First-principles data

| Crystal | Space group | System | Theory | Remark | Result | experimental value |
|---|---|---|---|---|---|---|
| BaScAl | P4/nmm | - | DFT (PBEsol) | - | lowest zone-center optical phonon frequency (negative if imaginary) 70.58 cm⁻¹ | - |
| CsKH2O2 | P1 | - | r2SCAN meta-GGA | - | average volume per atom 17 A^3/atom | - |
| Co2FeAl | Fm-3m | -0.75% uniaxial strain along [111] | DFT-LDA | - | magnetic moment per atom 1.2 μ_B/atom | unstrained Co2FeAl (L2_1, Fm-3m): saturation moment per atom 1.23 μB |
| ordered LiMg0.5Cd0.5Sb | P-4m2 | - | r2SCAN meta-GGA | - | average volume per atom 25 A^3/atom | - |
| MgVRu2 | P4/mmm | - | rSCAN | - | average DOS within approximately ±0.2 eV of the Fermi level 0.618 states/eV per atom; average band velocity magnitude at EF 4.094 10⁵ m/s | - |
| TiMoS3Se | Cm | on the lattice of TiZrS3Se | HSE06 hybrid DFT | - | theoretical VBM–CBM gap 0.0 eV | - |
| ordered Si1.5Ge1.5N4 | Cc | - | PET-OMAD-S (machine-learned potential) | - | ΔEf -0.7 eV/atom | - |
| LaCoAl5 | P4/mmm | - | HSE06 hybrid DFT | - | lowest zone-center optical phonon frequency (negative if imaginary) 135.0 cm⁻¹ | - |
| ordered Mg0.25Cd0.5Hg0.25S | Pm | -2.4% uniaxial strain along [001] | r2SCAN meta-GGA | - | strain-induced change in total energy 2.106 meV atom⁻¹; uniaxial stress (tension positive) -1.102 GPa | - |
| B2PSb | R3m | - | r2SCAN meta-GGA | - | D_calc 4.878 g/cm³; average nearest-neighbor distance 2.052 angstrom; lattice parameter a 3.474 angstrom; cell parameter along the c axis 34.07 angstrom; average nearest-neighbor distance at the 4-coordinate B site 2.130 angstrom | - |
| In2Au4PBi | I4/mmm | - | DFT (PBEsol) | - | D_calc 12.05 g/cm³; average nearest-neighbor distance 2.680 angstrom; lattice parameter a 5.580 angstrom; cell parameter along the c axis 11.13 angstrom; average nearest-neighbor distance at the 6-coordinate P site 2.696 angstrom | - |
| In3Au6BiSb2 | P1 | - | mBEEF | - | average DOS within approximately ±0.4 eV of the Fermi level 0.374 states/eV per atom | - |
| La2S2Te | Immm | - | DFT (PBEsol) | - | Debye temperature (elastic) 177.4 K | - |
| Sc4SbTe4 | C2/m | - | DFT (PBEsol) | - | average DOS within approximately ±0.2 eV of the Fermi level 0.325 states/eV per atom | - |
| RuPdNi2 | P4/mmm | - | HISS | - | isotropic Poisson ratio (VRH) 0.321; polycrystalline longitudinal sound velocity 5.754 km s⁻¹; S-wave velocity of the polycrystalline material 2.952 km s⁻¹; Debye temperature (elastic) 427.4 K | - |
| BSb | P63mc | - | TM | - | average volume per atom 18 A^3/atom | - |
| Cu3Co4Ge2 | P-3m1 | - | r2SCAN meta-GGA | - | average volume per atom 11 A^3/atom | - |
| CuGaO2 | I-42d | - | PET-OMAD-S (machine-learned potential) | - | total energy with respect to the P63/mmc structure 174.2 meV atom⁻¹ | - |
| ordered Cs2Se0.5Te0.5 | R-3m | - | r2SCAN meta-GGA | - | lowest zone-center optical phonon frequency (negative if imaginary) 26.69 cm⁻¹ | - |
| Si4C3Ge | Pmm2 | +1% biaxial strain in the (001) plane | r2SCAN+SOC | - | average DOS within approximately ±0.2 eV of the Fermi level 0.091 states/eV per atom; mean in-plane stress σ∥ (positive = tensile) 3.033 GPa | - |
| ordered Ga0.75Al0.25As0.25Sb0.75 | Pmm2 | -1.2% biaxial strain in the (100) plane | HSE06 hybrid DFT | - | average volume per atom 27 A^3/atom | - |
| Be3MgSeTe3 | R3m | -2.4% uniaxial strain along [0001] | DFT (PBEsol) | without LO-TO splitting | ω_max(Γ) 551 cm⁻¹ | - |
| La2Ir2Zn | Immm | - | r2SCAN meta-GGA | - | bulk resistivity at room temperature 50 μΩ-cm | - |
| Li3AgCl4 | R3m | +2% biaxial strain in the (0001) plane | evGW@r2SCAN | - | theoretical smallest direct gap 5.982 eV | - |
| ZrPtPdZn | Imm2 | - | MS-B86bl | - | average DOS within approximately ±0.2 eV of the Fermi level 0.543 states/eV per atom; average band velocity magnitude at EF 5.207 10⁵ m/s | - |
| MgY2GeO6 | R-3 | - | r2SCAN meta-GGA | - | average volume per atom 11 A^3/atom | - |
| HfWSi | Ima2 | - | DFT (PBEsol) | - | lowest zone-center optical phonon frequency (negative if imaginary) 108.6 cm⁻¹; e-ph coupling constant 0.282; conduction-electron mean free path at 300 K 5.867 nm | - |
| ordered Cd0.5Hg0.25Zn0.25S | P3m1 | - | AM05 | - | incompressibility 59 GPa | - |
| ordered Ga0.25Al0.75P0.5Sb0.5 | R3m | - | DFT (PBEsol) | without LO-TO splitting | ω_max(Γ) 425 cm⁻¹ | - |
| zinc-blende GaN | F-43m | at 6 GPa | GFN1-xTB (tight binding) | - | average volume per atom 12 A^3/atom | GaN (P63mc) at ambient pressure: volume 11.52 Å³/atom (diffraction) |
| SeAsPO6F2 | P3 | - | rVV10 | - | theoretical VBM–CBM gap 2.7 eV | - |
| V2TeSe3 | P-3m1 | - | r2SCAN+D3(BJ) | - | D_calc 5.925 g/cm³; average nearest-neighbor distance 2.531 angstrom; lattice parameter a 6.907 angstrom; cell parameter along the c axis 6.327 angstrom; mean Te–neighbor distance (3 nearest neighbors) 2.685 angstrom; mean Se–neighbor distance (3 nearest neighbors) 2.500 angstrom | - |